DFT results

tetragonal InAl2Sb3 (I-4m2) | PET-MAD-S 1.6+D3(BJ) (machine-learned potential) | c44 32.12 GPa
face-centered cubic gold | AM05 | c44 36.97 GPa; vs experimental value: C44 = 42 GPa (cubic, single crystal, 296.5 K)
tetragonal Al2MnAg (P4/mmm) | PET-OMat-S (machine-learned potential) | c44 50.80 GPa | ν_H 0.276 | speed of sound (longitudinal, polycrystalline) 5.542 km s⁻¹ | polycrystalline shear wave velocity 3.084 km s⁻¹ | Debye characteristic temperature from elastic data 416.2 K
cubic ScPdSn (F-43m) | DFT-LDA | c44 33.63 GPa | ν_H 0.356 | speed of sound (longitudinal, polycrystalline) 4.702 km s⁻¹ | polycrystalline shear wave velocity 2.222 km s⁻¹ | Debye characteristic temperature from elastic data 272.2 K
wurtzite indium nitride | PBE+D3(BJ) (remark: doubtful) | c44 45.66 GPa | ν_H 0.316 | Vickers hardness H_V from an empirical formula 7.826 GPa | speed of sound (longitudinal, polycrystalline) 5.371 km s⁻¹ | polycrystalline shear wave velocity 2.785 km s⁻¹ | Debye characteristic temperature from elastic data 368.2 K; vs experimental value: Vickers hardness = 11.2 GPa, Debye temperature = 660 K (wurtzite, calorimetric, calorimetry); InN (P63mc): C44 = 55 GPa (film, grazing-incidence inelastic x-ray scattering)
Fe3RuPtNi (P3m1) | MACE-MPA-0 (machine-learned potential) (remark: not the ground state) | c44 39.37 GPa | ν_H 0.375 | speed of sound (longitudinal, polycrystalline) 4.869 km s⁻¹ | polycrystalline shear wave velocity 2.175 km s⁻¹ | Debye characteristic temperature from elastic data 310.8 K
trigonal Co2PdSi6 (P-3m1) | MACE-MPA-0 (machine-learned potential) | c44 55.42 GPa
rhombohedral Li16Ta2P8O (R-3) | MACE-MPA-0 (machine-learned potential) | c44 30.70 GPa | ν_H 0.237 | speed of sound (longitudinal, polycrystalline) 5.573 km s⁻¹ | polycrystalline shear wave velocity 3.274 km s⁻¹ | Debye characteristic temperature from elastic data 429.7 K
trigonal Ag2Pb3 (P-3m1) | PET-OMat-S (machine-learned potential) | c44 9.15 GPa
tetragonal SrCaSn2O6 (P4/mmm) | rigid-ion Morse (force field) | c44 83.08 GPa | ν_H 0.254 | speed of sound (longitudinal, polycrystalline) 6.953 km s⁻¹ | polycrystalline shear wave velocity 3.994 km s⁻¹ | Debye characteristic temperature from elastic data 558.8 K
Lu2AsPO8 (I-4m2) | SevenNet-0+D3(BJ) (machine-learned potential) | c44 65.11 GPa
rhombohedral Ca2LaRuO6 (R-3) | SevenNet-l3i5 (machine-learned potential) | c44 46.13 GPa | ν_H 0.306 | speed of sound (longitudinal, polycrystalline) 6.238 km s⁻¹ | polycrystalline shear wave velocity 3.299 km s⁻¹ | Debye characteristic temperature from elastic data 451.2 K
hexagonal TiAs (titanium arsenide) (P6_3/mmc), started as P63/mmc | PET-OMat-S (machine-learned potential) | c44 111.9 GPa | ν_H 0.256 | speed of sound (longitudinal, polycrystalline) 5.979 km s⁻¹ | polycrystalline shear wave velocity 3.424 km s⁻¹ | Debye characteristic temperature from elastic data 436.6 K
cubic Li2IrCd (F-43m) | DFT (PBEsol) | c44 52.42 GPa | ν_H 0.381
hexagonal Hf2NCl (P-6m2) | PET-OMat-S (machine-learned potential) | c44 49.22 GPa | ν_H 0.243 | speed of sound (longitudinal, polycrystalline) 4.479 km s⁻¹ | polycrystalline shear wave velocity 2.608 km s⁻¹ | Debye characteristic temperature from elastic data 350.3 K
tetragonal Ti2W2RuCu3 (I4mm) | MACE-MPA-0 (machine-learned potential) | c44 73.31 GPa
tetragonal MnRu6Al (P4/mmm) | PET-OMat-S (machine-learned potential) | c44 107.3 GPa | ν_H 0.323 | speed of sound (longitudinal, polycrystalline) 5.808 km s⁻¹ | polycrystalline shear wave velocity 2.970 km s⁻¹ | Debye characteristic temperature from elastic data 414.9 K
rhombohedral Cd4Te3Se (R3m) | PET-OMat-S (machine-learned potential) | c44 13.43 GPa | ν_H 0.336 | speed of sound (longitudinal, polycrystalline) 2.897 km s⁻¹ | polycrystalline shear wave velocity 1.438 km s⁻¹ | Debye characteristic temperature from elastic data 158.4 K
HfZrCu6B (P4mm) | SevenNet-0 (machine-learned potential) | c44 37.32 GPa
SnZrSi2O8 (I-4m2) | rigid-ion Morse (force field) | c44 82.05 GPa | ν_H 0.310 | speed of sound (longitudinal, polycrystalline) 8.594 km s⁻¹ | polycrystalline shear wave velocity 4.506 km s⁻¹ | Debye characteristic temperature from elastic data 677.8 K
Hg7S2Se5 (R3m) | Stillinger-Weber (force field) | c44 18.17 GPa | ν_H 0.339 | speed of sound (longitudinal, polycrystalline) 3.195 km s⁻¹ | polycrystalline shear wave velocity 1.576 km s⁻¹ | Debye characteristic temperature from elastic data 175.1 K
rhombohedral Ge3Si3N8 (R3) | MACE-MPA-0+D3(BJ) (machine-learned potential) | c44 105.0 GPa | ν_H 0.275 | Vickers hardness H_V from an empirical formula 17.96 GPa | speed of sound (longitudinal, polycrystalline) 9.060 km s⁻¹ | polycrystalline shear wave velocity 5.050 km s⁻¹ | Debye characteristic temperature from elastic data 763.7 K
hexagonal CoCu (P-6m2) | EAM (force field) | c44 49.48 GPa | ν_H 0.311 | speed of sound (longitudinal, polycrystalline) 5.013 km s⁻¹ | polycrystalline shear wave velocity 2.626 km s⁻¹ | Debye characteristic temperature from elastic data 387.5 K
LiIrGa2 (Fm-3m) | DFT (PBEsol) | c44 88.43 GPa | ν_H 0.358